Simulation summary

Rb3TiF7 (space group P4/mbm), -1.5% uniaxial strain along [100], other dimensions held | DFT-PBE | mean nearest-neighbour (NN) spacing 2.259 Å | d_min(Rb–first shell) 2.814 Å | distance from rubidium to the furthest atom in its first coordination sphere 3.104 Å
Ca5OS4 (space group I4/mmm, #139) | MACE-MPA-0 (machine-learned potential) | bulk modulus 57 GPa
SnPbAs2, 2D form | DFT-HSE06 | computed E_g 1.25 eV
SnGe2C (space group P-6m2, #187) | PET-OMAD-S (machine-learned potential) | V/N 19.2 Å³/atom
ZnF2 (space group Fm-3m) | DFT-PBE | V/N 10.9 Å³/atom [measured: ZnF2 (P42/mnm): volume 11.56 Å³/atom (diffraction)]
Co2IrTa (space group P4/mmm, #123) | LDA (VWN) | D(E) averaged from about 0.2 eV below to about 0.2 eV above E_F 0.814 states/eV per atom | average v_F 3.166 10⁵ m/s
HfSiO4 (space group F-43m, #216) | DFT-PBEsol | formation energy -3.12 eV per atom [measured: HfSiO4 (hafnon (zircon structure), I41/amd): formation enthalpy -2050.6 kJ/mol (298 K, drop solution calorimetry)]
CoIr2Ru (space group C2/m, #12), +1.6% biaxial strain in the (001) plane, other dimensions held | DFT-PBE | D(E) averaged from about 0.2 eV below to about 0.2 eV above E_F 1.200 states/eV per atom | average v_F 4.021 10⁵ m/s | spin polarization P close to the Fermi level -11.95 % | largest atomic spin magnetic moment 1.399 Bohr magnetons | strain energy per atom 14.42 meV atom⁻¹ | mean in-plane stress (negative in compression) 10.33 GPa
HfVTi2O8 (space group Cmmm) | TPSS | computed E_g 0.00 eV
Al2NiRu (space group P4/mmm, #123) | DFT-PBE (remark: doubtful: it includes the strain energy of another functional's geometry) | formation energy -0.67 eV per atom
NbTaK2O6 (space group R3m, #160) | DFT (LDA) (remark: doubtful: it includes the strain energy of another functional's geometry) | formation energy -2.96 eV per atom
Al3In2CuO8 (space group Cm, #8), +1.6% biaxial strain in the (001) plane | DFT (LDA) | total magnetic moment per atom 0.01 μB/atom